HfSTe (space group P$\bar{3}$m1) was studied in rVV10, where its volume equals 27 Å³ per atom.
Within SCAN+rVV10, molybdenum diarsenide (space group C2/m) (+0.8% biaxial strain in the (001) plane) is found to have a density of states within about 0.2 eV of the Fermi level of 0.346 states/eV per atom.
KYS2 (space group P63/mmc) was studied in DFT-LDA, where its theoretical smallest direct gap equals 2.813 eV.
indium aluminum phosphide (In$_{4}$AlP$_{5}$) (space group R3m) was studied in GW (G0W0@r²SCAN), where its theoretical smallest direct gap equals 1.746 eV. Experimentally, Al0.2In0.8P (P63mc) has a band gap of 1.8 eV (nanostructure, 300 K, broad cathodoluminescence peak assigned to the shell).
Within DFT-LDA, MgZr3N4 (space group I4/mmm) is found to have a density of states within about 0.2 eV of the Fermi level of 0.215 states/eV per atom.
vanadium cobalt silicide (VCoSi) (space group F$\bar{4}$3m) (+0.8% biaxial strain in the (001) plane) was studied in MS2, where its energy relative to the unstrained cell equals 1.881 meV/atom and its mean in-plane stress, positive in tension equals 2.857 GPa.
Within r²SCAN+D4, Mg2C (space group Fm-3m) (+3% biaxial strain in the (001) plane) is found to have a static dielectric constant of 17.
the V-Ni-Pt compound V$_{10}$NiPt (space group P$\bar{1}$) was studied in r2SCAN meta-GGA, where its formation energy equals -0.2 eV per atom.
Within PET-MAD-S 1.6 (machine-learned potential), Na$_{2}$Mg$_{2}$PAs (space group P4mm) is found to have a volume of 22 Å³ per atom.
Within DFT (PBEsol), the Ba-Ni-Cu compound Ba$_{2}$NiCu (space group R3m) (on the lattice of Ba2PtCu) is found to have a resistivity from phonons at 300 K (in the basal plane) of 42.91 μΩ cm, a resistivity from phonons at 300 K (along c) of 43.57 μΩ cm, an electron-phonon coupling constant λ of 0.349 and an electrons' mean free path at 300 K of 4.899 nm.
Mg4IrCu (space group I422) (at 5 GPa) was studied in r2SCAN meta-GGA, where its change in volume equals -5.827 %.
TaW (space group Cmmm) was studied in DFT-LDA, where its volume equals 16 Å³ per atom.
calcium manganese fluoride (CaMnF$_{6}$) (space group R$\bar{3}$m) was studied in vdW-DF-C09, where its net magnetic moment equals 0.4 μB per atom.
Within rev-vdW-DF2, VWCN (space group P3m1) (+0.8% uniaxial strain along [11-20]) is found to have a density of states within about 0.2 eV of the Fermi level of 0.222 states/eV per atom and a mean Fermi velocity of 2.672 10⁵ m/s.
Within DFT (PBEsol), the Cu-Ti-Sn compound CuTiSn (space group P6$_{3}$mc) is found to have a lowest optical phonon at the zone centre (negative if imaginary) of 75.84 cm⁻¹.
Within DFT (PBEsol), InAl$_{5}$AsSb$_{5}$ (space group P3m1) (at 1.5 GPa) is found to have a volume of 28 Å³ per atom.
Within rVV10, Sn$_{3}$S$_{4}$Se$_{2}$ (space group P3m1) is found to have a shear modulus (Hill average) of 19.28 GPa, a Young's modulus (Hill average) of 49.04 GPa, an elastic constant C11 of 106.2 GPa, an elastic constant C12 of 31.59 GPa and an elastic constant C13 of 17.91 GPa.
scandium aluminum nitride (Sc$_{3}$AlN$_{4}$) (space group C2/m) (-0.75% biaxial strain in the (001) plane) was studied in DFT-LDA, where its theoretical band gap equals 0.2 eV.
lanthanum yttrium copper sulfide (LaYCu$_{2}$S$_{4}$) (space group P$\bar{3}$m1) was studied in r2SCAN meta-GGA (remark: without LO-TO splitting), where its highest zone-center phonon frequency equals 434 cm⁻¹.
Within r2SCAN meta-GGA, TiV2CN2 (space group P-3m1) is found to have a formation energy of -1.2 eV per atom.
CsRbTl2Hg2S4 (space group P2) was studied in PET-OMAD-S (machine-learned potential), where its volume equals 34 Å³ per atom.
Zr2SiGeO8 (space group I-4m2) was studied in B3PW91, where its theoretical smallest direct gap equals 6.988 eV.
Within DFT (PBEsol), La$_{2}$Y$_{2}$PSbBi$_{2}$ (space group P2/m) (-2.4% biaxial strain in the (100) plane) is found to have a volume of 29 Å³ per atom.
Within rVV10, the Nb-Ta-Mo compound Nb$_{2}$TaMo (space group C2/m) is found to have a theoretical band gap of 0.0 eV.
Within r2SCAN meta-GGA, the Ta-Pb compound Ta$_{5}$Pb (space group Cmmm) is found to have a density of 16.38 g/cm³, a mean distance to the nearest neighbour of 2.850 Å, a lattice constant a of 4.659 Å, a lattice constant b of 13.79 Å, a lattice constant c of 3.508 Å and a mean distance from the Pb site to its 14 nearest neighbours of 3.114 Å.
Within DFT-LDA, Ga$_{2}$Al$_{2}$PSb$_{3}$ (space group R3m) is found to have a formation energy of -0.2 eV per atom.
barium calcium magnesium oxide (BaCa$_{2}$MgO) (space group P4/mmm) was studied in r2SCAN meta-GGA, where its elastic constant C33 equals 63.78 GPa, its elastic constant C44 equals 27.73 GPa, its Poisson's ratio (Hill average) equals 0.235, its longitudinal speed of sound in a polycrystal equals 4.630 km/s, its transverse speed of sound in a polycrystal equals 2.724 km/s and its elastic Debye temperature equals 296.7 K.
the Co-Rh-Ni-Mg compound Co$_{2}$RhNi$_{3}$Mg$_{6}$ (space group Immm) was studied in r2SCAN meta-GGA (remark: without LO-TO splitting), where its highest zone-center phonon frequency equals 347 cm⁻¹.
Within HSE06 hybrid DFT, magnesium hafnium titanium oxide (Mg$_{2}$HfTiO$_{6}$) (space group R3) is found to have a volume of 11 Å³ per atom.
Within r2SCAN meta-GGA, BaMgPF (space group P4/nmm) is found to have a shear modulus (Hill average) of 31.56 GPa, a Young's modulus (Hill average) of 78.83 GPa, an elastic constant C11 of 113.3 GPa, an elastic constant C12 of 17.86 GPa and an elastic constant C13 of 35.43 GPa.
Within HISS, MgCuAgSiSe$_{4}$ (space group I$\bar{4}$) is found to have a volume of 24 Å³ per atom.
Within HSE06 hybrid DFT, tantalum tungsten oxide (Ta$_{2}$WO$_{8}$) (space group Cm) is found to have a lowest optical phonon at the zone centre (negative if imaginary) of -213.8 cm⁻¹.